| crystal | space group | system | method | remark | result | experiment |
|---|---|---|---|---|---|---|
| AgYSrSe3 | Cmcm, No. 63 | - | HSE06 | - | formation energy -1.71 eV per atom | - |
| Pd2Ni3Co | P3m1, No. 156 | constrained to the CoNi3Cu2 lattice | r²SCAN | - | magnetic moment 0.74 μB per atom | - |
| Ba2HFBr2 | P-4m2 | - | LDA | - | calculated band gap 3.57 eV | - |
| EuLaPo2 | P4/mmm, No. 123 | shear strain of +1.5% between the [001] and [100] directions | HSE06 | - | magnetic moment 1.76 μB per atom | - |
| caesium niobate (CsNbO3) | R3m, No. 160 | - | PBEsol | - | volume 14.8 Å³ per atom | CsNbO3 (P21/c): volume = 18.67 Å³/atom (diffraction) |
| AlNi7 | I4/mmm, No. 139 | - | PBEsol | - | lowest optical phonon at the zone centre (negative if imaginary) 156.4 cm⁻¹ | - |
| MgCaGe | F-43m, No. 216 | - | PBEsol | doubtful | static dielectric constant 17.4 | - |
| CdSc4C2S | P-6m2 | - | PET-OMat-S (machine-learned potential) | - | lowest optical phonon at the zone centre (negative if imaginary) 54.55 cm⁻¹ | - |
| FrTl2NbS4 | I-42m | - | rev-vdW-DF2 | doubtful | electron effective mass 1.28 electron masses | - |
| ZnHgMgSe3 | P3m1, No. 156 | (11-20) in-plane biaxial strain of -1% | PET-MAD-S 1.6 (machine-learned potential) | - | energy relative to the unstrained cell 1.252 meV/atom; mean in-plane stress, positive in tension -0.805 GPa | - |
| CuZr2N | R3m | - | optB86b-vdW | - | density of states within about 0.2 eV of the Fermi level 0.478 states/eV per atom; mean Fermi velocity 2.890 10⁵ m/s | - |
| CuAu-ordered In0.5Ga0.5P | - | +1% strain along [001], no Poisson relaxation | MACE-MPA-0 (machine-learned potential) | - | energy relative to the unstrained cell 0.786 meV/atom; uniaxial stress, positive in tension 1.048 GPa | - |
| GaYN2 | R3m, No. 160 | - | PBEsol | - | hole mass (harmonic mean over directions) 1.752 m_e | - |
| SnAl2Se | I-42d, No. 122 | (110) in-plane biaxial strain of +1% | PBEsol | doubtful | static dielectric constant 16.9 | - |
| Lu3AlC | Pm-3m | on the lattice of Y3AlC | PBEsol | - | lowest optical phonon at the zone centre (negative if imaginary) 78.69 cm⁻¹ | - |
| ZnPd3 | R-3m, No. 166 | - | r2SCAN-L | - | density of states within about 0.4 eV of the Fermi level 0.885 states/eV per atom | - |
| SnPb3Se3Te | R3m, No. 160 | - | MACE-MPA-0 (machine-learned potential) | without LO-TO splitting | highest zone-center phonon 166 cm⁻¹ | - |
| LiNaK2SSe | Pmm2, No. 25 | (100) in-plane biaxial strain of -1% | r²SCAN | - | lowest optical phonon at the zone centre (negative if imaginary) 80.84 cm⁻¹; mean electronic relative permittivity 3.464; long-wavelength refractive index (mean over directions) 1.861 | - |
| caesium cadmium chloride (CsCdCl3) | P63/mmc, No. 194 | - | rev-vdW-DF2 | doubtful: it includes the strain energy of another functional's geometry | formation energy -1.65 eV per atom | CsCdCl3 (6-layer polytype, P63/mmc): formation enthalpy = -873 kJ/mol (powder, 298.1 K, solution calorimetry) |
| sodium tetrathiotantalate (Na3TaS4) | P-43m, No. 215 | - | PBEsol | - | formation energy -1.07 eV per atom | - |
| Al2InScN4 | P2/m, No. 10 | (001) in-plane biaxial strain of +1% | r²SCAN | - | energy relative to the unstrained cell 3.252 meV/atom; mean in-plane stress, positive in tension 5.359 GPa | - |
| Al3Ni2W | P4/mmm, No. 123 | - | PBEsol | - | volume 12.8 Å³ per atom | - |
| ordered Mg0.2Cd0.8O | I4/m, No. 87 | (100) in-plane biaxial strain of +2% | PBEsol | without LO-TO splitting | highest zone-center phonon 438 cm⁻¹ | - |
| Pt3SnS6Se2 | P3m1, No. 156 | - | HSE06+D3(BJ) | - | electron effective mass 0.61 electron masses | - |
| CoLaBaS4 | I4mm, No. 107 | - | PBEsol | - | formation energy -1.53 eV per atom | - |
| PtNi5 | P-6m2 | - | HSEsol | - | magnetic moment 0.93 μB per atom | - |
| Al2Mg2S3Te2 | P-3m1, No. 164 | under an applied pressure of 4.5 GPa | HSE06+D3 | - | lattice constant a 3.830 Å; lattice constant c 15.39 Å; density 3.857 g/cm³; mean distance to the nearest neighbour 2.379 Å; shortest distance from Te to its first shell of neighbours 2.576 Å; longest distance from Te to its first shell of neighbours 2.576 Å | - |
| Si6Ge5C | P31m, No. 157 | - | PET-OMat-S (machine-learned potential) | - | volume 19.4 Å³ per atom | - |
| ZnAlCu2Mg8 | P422, No. 89 | - | HISS | - | bulk modulus 51 GPa | - |
| ordered AlP0.8As0.2 | R3m, No. 160 | - | r²SCAN | - | volume 21.0 Å³ per atom | - |
| NiFeLaSi2 | I-4m2, No. 119 | - | MACE-MPA-0 (machine-learned potential) | - | shear modulus (Hill average) 69.92 GPa; Young's modulus (Hill average) 172.0 GPa; elastic constant C11 213.0 GPa; elastic constant C12 43.71 GPa; elastic constant C13 72.43 GPa; elastic constant C33 156.3 GPa | - |
| MoSnS4 | Cm, No. 8 | (100)-plane biaxial strain: +4.5%, cell clamped out of plane | rVV10 | - | lowest optical phonon at the zone centre (negative if imaginary) 60.30 cm⁻¹ | - |